Simulation summary

r²SCAN predicts that ordered In0.25Ga0.75N [R3m] (+0.75% [1-100]/[11-20] shear strain) has a lowest optical phonon at the zone centre (negative if imaginary) of 76.05 cm⁻¹.
WC gives GaN (uniaxial strain ε = +2.4% along [11-20]) a theoretical smallest direct gap of 1.588 eV. In the lab, unstrained GaN (2H, P63mc) shows a band gap of 3.4 eV.
PET-OMAD-S (machine-learned potential) predicts that Pd2PtMg [P4/mmm] has a bulk modulus of 171 GPa.
r²SCAN gives AlAgMg2 [P6_3/mmc] (keeping the Mg2PdAl lattice) a mean distance to the nearest neighbour of 2.702 Å and a mean distance from the Ag site to its 11 nearest neighbours of 2.805 Å.
r²SCAN predicts that Cd4BeS4Se [R3m] has a mean electron mass of 0.17 m_e.
LDA predicts that As4Se5 [P21/m] (at 6 GPa) has a theoretical band gap of 0.0 eV.
HSE06 predicts that Sc2InYB2N6 [Cm] (remark: doubtful) has a hole mass (harmonic mean over directions) of 0.786 m_e.
rVV10 gives Bi2Sr3Se6 [R-3m] (uniaxial strain ε = -1% along [1-100]) (remark: without LO-TO splitting) a top optical phonon of 192 cm-1.
WC gives Ba2Se3S [P1] (remark: doubtful: it includes the strain energy of another functional's geometry) an energy of formation of -1.4 eV/atom.
rSCAN predicts that Pd5Ru [P-62m] (remark: doubtful: it includes the strain energy of another functional's geometry) has an energy of formation of 0.2 eV/atom.
HSE06 gives PdRb2C2 [P-3m1] a theoretical band gap of 2.4 eV. As measured, PdRb2C2 (P-3m1) has an optical gap of 2.77 eV (at the absorption edge's inflection point, at an unstated temperature, by diffuse reflectance, on a powder).
r²SCAN gives ordered Cs0.5Na0.5MgSb [P4mm] a mean electron mass of 0.19 m_e.
HSE06 gives Y2S3 [P-3m1] a theoretical band gap of 2.6 eV. In the lab, Y2S3 (monoclinic, P21/m) shows a band gap of 2.58 eV.
r²SCAN predicts that TiPdAuIn [F-43m] has a volume of 17 Å³/atom.
PET-OMAD-S (machine-learned potential) gives Li3BrICl [Cc] (-0.75% biaxial strain parallel to (100)) a volume of 25 Å³/atom.
r²SCAN gives CoMo2B2 [Immm] (+1% biaxial strain parallel to (001)) (remark: without LO-TO splitting) a top optical phonon of 614 cm-1.
HSE06 gives Au5Pt [Cmmm] (-1.2% biaxial strain parallel to (100)) a volume of 17 Å³/atom.
HSE06 predicts that ordered In2S2.5Te0.5 [C2/m] has a theoretical smallest direct gap of 0.217 eV.
r²SCAN predicts that Ag4PtPd4 [I4/mmm] (uniaxial strain ε = -2% along [001]) has a density of states within about 0.2 eV of the Fermi level of 0.451 states/eV per atom, an energy relative to the unstrained cell of 1.111 meV/atom and a uniaxial stress, positive in tension of -1.196 GPa.
PBEsol predicts that Al3SbAs2 [I-4m2] (remark: doubtful) has a mean electronic relative permittivity of 10.72 and a long-wavelength refractive index (mean over directions) of 3.274.
r²SCAN predicts that TlK2AsCl6 [R3] ((11-20) plane strained biaxially by +1.6%, remaining dimensions unchanged) has a theoretical smallest direct gap of 2.601 eV.
PBEsol gives Al4N3P [I-42m] (remark: without LO-TO splitting) a top optical phonon of 656 cm-1.
r²SCAN gives BiAgCs2Br6 double perovskite (under an applied pressure of 4 GPa) a hole mass (harmonic mean over directions) of 0.313 m_e.
r²SCAN gives ScYO4 [Cm] a shortest distance from Y to its first shell of neighbours of 2.206 Å and a longest distance from Y to its first shell of neighbours of 2.374 Å.